C4 Hf1 V3 [C2/m] / PET-OMat-S (machine-learned potential) / VRH shear modulus G 163.3 GPa / Hill-averaged Young's modulus 404.4 GPa / ν_VRH 0.238 / polycrystalline longitudinal elastic wave velocity vl 7.731 km s⁻¹ / shear sound speed (polycrystalline) 4.532 km s⁻¹ / elastic Debye temperature θD 696.6 K
Nb4CAs3 [P3m1] / PET-MAD-S 1.6 (machine-learned potential) / VRH shear modulus G 103.8 GPa / Hill-averaged Young's modulus 260.5 GPa / second-order elastic constant C11 271.6 GPa / second-order elastic constant C12 84.09 GPa / second-order elastic constant C13 148.4 GPa / second-order elastic constant C33 314.8 GPa
Ni1 Pt1 Si2 V2 [R3m] / PET-OMat-S (machine-learned potential) / VRH shear modulus G 56.58 GPa / Hill-averaged Young's modulus 151.6 GPa / second-order elastic constant C11 237.9 GPa / second-order elastic constant C12 121.1 GPa / second-order elastic constant C13 110.2 GPa / second-order elastic constant C33 263.1 GPa
Mg1 O6 Sn2 Zn1 [R3] / PBEsol / VRH shear modulus G 64.33 GPa / Hill-averaged Young's modulus 169.8 GPa / second-order elastic constant C11 290.3 GPa / second-order elastic constant C12 136.3 GPa / second-order elastic constant C13 91.34 GPa
IrCo2Ni [P3m1] / PET-OMat-S (machine-learned potential) / VRH shear modulus G 103.3 GPa / Hill-averaged Young's modulus 266.2 GPa / second-order elastic constant C11 378.2 GPa / second-order elastic constant C12 145.7 GPa / second-order elastic constant C13 119.5 GPa / second-order elastic constant C33 358.1 GPa
zinc-blende InSb [F-43m] / PBE / VRH shear modulus G 19.68 GPa / Hill-averaged Young's modulus 50.15 GPa / second-order elastic constant C11 55.02 GPa / second-order elastic constant C12 27.99 GPa / second-order elastic constant C44 25.32 GPa / ν_VRH 0.274 [lab value: shear modulus = 22.1 GPa (isotropic average of measured elastic constants), Young's modulus = 61.9 GPa (zincblende, isotropic polycrystal average), C11 = 66.08 GPa, C12 = 36.7 GPa (zincblende, 298 K), C44 = 30.2 GPa (ZnS type, single crystal, adiabatic), Poisson's ratio = 0.27 (sphalerite)]
Fe2CoNi5 [Pmmm] / SevenNet-0 (machine-learned potential) / VRH shear modulus G 52.12 GPa / Hill-averaged Young's modulus 141.7 GPa
Mg2SSe [P-4m2] / PET-OMat-S+D3(BJ) (machine-learned potential) / VRH shear modulus G 16.02 GPa / Hill-averaged Young's modulus 43.70 GPa / second-order elastic constant C11 80.94 GPa / second-order elastic constant C12 32.75 GPa / second-order elastic constant C13 47.39 GPa / second-order elastic constant C33 65.32 GPa
O3-type sodium chromium disulfide [R-3m] / PBEsol / VRH shear modulus G 39.05 GPa / Hill-averaged Young's modulus 97.62 GPa / second-order elastic constant C11 139.8 GPa / second-order elastic constant C12 37.24 GPa / second-order elastic constant C13 36.68 GPa / second-order elastic constant C33 94.71 GPa
S1 Se1 Sn2 [P4/mmm], lattice fixed to that of Pb2SSe / PET-OMAD-S (machine-learned potential) / VRH shear modulus G 21.53 GPa / Hill-averaged Young's modulus 53.15 GPa / second-order elastic constant C11 61.02 GPa / second-order elastic constant C12 34.34 GPa / second-order elastic constant C13 4.72 GPa / second-order elastic constant C33 90.59 GPa
N3 Sc2 Y1 [C2/m] / PET-OMAD-S (machine-learned potential) / VRH shear modulus G 141.7 GPa / Hill-averaged Young's modulus 339.7 GPa / ν_VRH 0.198 / polycrystalline longitudinal elastic wave velocity vl 8.667 km s⁻¹ / shear sound speed (polycrystalline) 5.316 km s⁻¹ / elastic Debye temperature θD 759.2 K
B2 N1 P1 [R3m] / PET-OMAD-S (machine-learned potential) / VRH shear modulus G 174.6 GPa / Hill-averaged Young's modulus 414.4 GPa / second-order elastic constant C11 406.4 GPa / second-order elastic constant C12 91.65 GPa / second-order elastic constant C13 102.9 GPa / second-order elastic constant C33 611.0 GPa